First-principles data

[HSE] Na4ZnP2 (space group No. 166): density ρ = 2.073 g/cm³, average distance from each atom to its closest neighbor = 2.610 Å, length of lattice vector a = 4.981 Å, cell parameter along the c axis = 24.52 Å, d_avg (P site to first-shell neighbours) = 2.208 Å
[HSE] alpha-Ga2O3 (space group No. 167): photon energy at which the absorption coefficient reaches 10 μm⁻¹ = 5.608 eV, reflectivity at 589 nm = 9.734 %, real refractive index (589 nm) = 1.907, k at 589 nm = 0.000, real refractive index (193 nm) = 2.167, k at 193 nm = 0.245 [experimental value: Ga2O3 (R-3c): refractive index 2.01 (film, 269 nm, at 633 nm, spectroscopic ellipsometry)]
[r²SCAN] NbRe2S3Se3 (space group No. 156) (remark: doubtful: it includes the strain energy of another functional's geometry): ΔHf = -0.51 eV per atom
[GGA-PBEsol] Y2Au3Si (space group No. 25): N(E) within ~0.2 eV of EF = 0.459 states/eV per atom
[GGA-PBEsol] ErSc2Ga4 (space group No. 139): magnetic moment per atom = 0.35 μ_B/atom
[DD-PBE0] AgRbSn2O3 (space group No. 166): photon energy at which the absorption coefficient reaches 10 μm⁻¹ = 2.545 eV, reflectivity at 589 nm = 21.52 %, real refractive index (589 nm) = 2.713, k at 589 nm = 0.204, real refractive index (193 nm) = 1.547, k at 193 nm = 0.812
[r2SCAN+D3(BJ)] SbAlCl6 (space group No. 12), (010)-plane biaxial strain: -1%: volume per atom = 29.0 A^3/atom
[LAK] InCuSc2O4 (space group No. 187) (remark: doubtful: it includes the strain energy of another functional's geometry): ΔHf = -2.74 eV per atom
[r²SCAN] MgYPd4SnPb (space group No. 12): volume per atom = 18.6 A^3/atom
[HSE] Ti2NbHfSi4 (space group Pmmm), on the lattice of Ti2NbVSi4: calculated Eg = 0.00 eV
[Stillinger-Weber (force field)] HgS (space group No. 160): VRH shear modulus G = 24.23 GPa, VRH-averaged elastic modulus E = 65.03 GPa, C11 = 102.9 GPa, C12 = 53.88 GPa, C13 = 49.01 GPa, C33 = 107.8 GPa
[HSE] NaLiTiTeO6 (space group No. 146): calculated Eg = 4.63 eV
[SOGGA] phenanthrene (C14H10): harmonic mean of the directional hole effective masses = 2.260 m₀
[GGA-PBEsol] Cs2Mg2KTlTe4 (space group No. 8): harmonic mean of the directional hole effective masses = 0.675 m₀
[r²SCAN] In4Sn4BiSb3 (space group No. 156): volume per atom = 29.8 A^3/atom
[TM] SrRu2Pb2 (space group No. 139), with the lattice vectors of SrRu2Ge2: calculated Eg = 0.00 eV
[r²SCAN] Cd2ZnTe3 (space group No. 156): volume per atom = 32.7 A^3/atom
[HSE] Y4BSeS2 (space group No. 65): N(E) within ~0.4 eV of EF = 0.230 states/eV per atom
[MACE-MPA-0 (machine-learned potential)] YOs3B2 (space group P6/mmm): ΔHf = -0.32 eV per atom
[DFT-LDA] Am4AsP3 (space group No. 221): magnetic moment per atom = 3.00 μ_B/atom
[r²SCAN] Na6Fe2O5 (space group No. 8): electron band mass = 0.95 m₀
[GGA-PBEsol] Mn2Al3Ga3 (space group No. 35): calculated Eg = 0.00 eV
[rMS-RPBEl] TeO2 (space group No. 15): calculated direct gap Eg,dir = 3.734 eV [experimental value: TeO2 (alpha-TeO2 (paratellurite), P41212): smallest direct gap 3.79 eV (powder, diffuse reflectance spectroscopy)]
[GGA-PBEsol] ThCu2Sb2 (space group P-3m1): volume per atom = 22.7 A^3/atom